ordered Ga0.5Al0.5N (Pmc2_1, #26), temperature: 300, bands: hse06, carriers: holes, doping: 19; phonons at Γ and the response to a field (r2SCAN); static permittivity, as AMSET was given it: 9.0; polar phonon's effective energy: 97 meV
half-Heusler VCoSn (F-43m); HSE06; calculated band gap: 1.32 eV
II-Ni4Nb2O9; r2SCAN+U; volume: 10.6 Å³/atom [expt.: volume 10.57 Å³/atom (diffraction)]
lead(II) sulfide (PbS) (Cmcm, #63), (010) surface plane; r2SCAN+rVV10; ionization potential: 4.57 eV [expt.: PbS (Fm-3m): ionisation energy 5 eV (photoemission threshold)]
LaBi2 (Pnnm, #58); r2SCAN with the coupling to phonons; Sommerfeld coefficient γ in r2SCAN: 4.24 mJ/(mol K²)
Ta4CrSi3 (I4/mcm, #140); r2SCAN; magnetic moment: 0.00 μB/atom
La3YIn4Bi4Sb4(11-4) (Pm, #6); r2SCAN+rVV10; surface energy: 0.71 J/m2
scandia (Sc2O3) (Pna2_1, #33); r2SCAN; magnetic moment: 0.00 μB/atom